Calculated properties

When CoPtSi$_4$ (P4/mmm) is calculated with PBEsol, the V/N is 14.1 Å3/atom.
We ran r²SCAN on MnS (I$\bar{4}$m2) and found that its V/N is 21.3 Å3/atom. In experiments on MnS (F-43m), the volume is 21.95 Å³/atom (diffraction).
When BaPtZn$_2$Sn (I4mm) is calculated with r²SCAN, the V/N is 23.3 Å3/atom.
When LiAu (P4/nmm) (superlattice period 2 + 2) is calculated with PET-OMAD-S (machine-learned potential), the V/N is 15.5 Å3/atom.
We ran r2SCAN+SOC on LaAuSeTe (R$\bar{3}$m) and found that its V/N is 30.5 Å3/atom.
When Mg$_2$CdZn$_3$Se$_6$ (P3m1) is calculated with BLYP, the V/N is 27.2 Å3/atom.
We ran HSE12s on TaNiSi (F-43m) (at 10 GPa) and found that its V/N is 14.1 Å3/atom.
We ran r2SCAN+rVV10 on AuBe5-type ZrNi$_5$ and found that its V/N is 12.1 Å3/atom.
When Cd$_3$ZnO$_4$ (Pm) is calculated with MACE-MPA-0 (machine-learned potential), the V/N is 15.7 Å3/atom.
When Cu2SbPS8 (C2) is calculated with r2SCAN+D3(BJ), the V/N is 24.6 Å3/atom.
When Lu$_2$ZrN$_2$ (R$\bar{3}$m) is calculated with r2SCAN+D3(BJ), the V/N is 15.6 Å3/atom.
When magnesite (MgCO$_3$) (R$\bar{3}$c) ((0001) biaxial strain, ε = +1.5%) is calculated with WC, the V/N is 9.6 Å3/atom. Experimentally, unstrained MgCO3 (R-3c) has a volume of 9.29 Å³/atom (diffraction).
We ran LDA on chalcopyrite ZnSnP2 (I-42d) (+1.6% uniaxial strain along [001]) and found that its V/N is 21.8 Å3/atom.
When ZrTaAu8 (Cmmm) is calculated with HSE06, the V/N is 17.9 Å3/atom.
When alpha-B$_6$O (at 2 gigapascals) is calculated with PBEsol+D3(BJ), the V/N is 7.1 Å3/atom. In experiments on B6O (R-3m) at ambient pressure, the volume is 7.34 Å³/atom (diffraction).
We ran PBEsol on Ti$_4$InGeN$_2$ (P$\bar{6}$m2) and found that its V/N is 13.2 Å3/atom.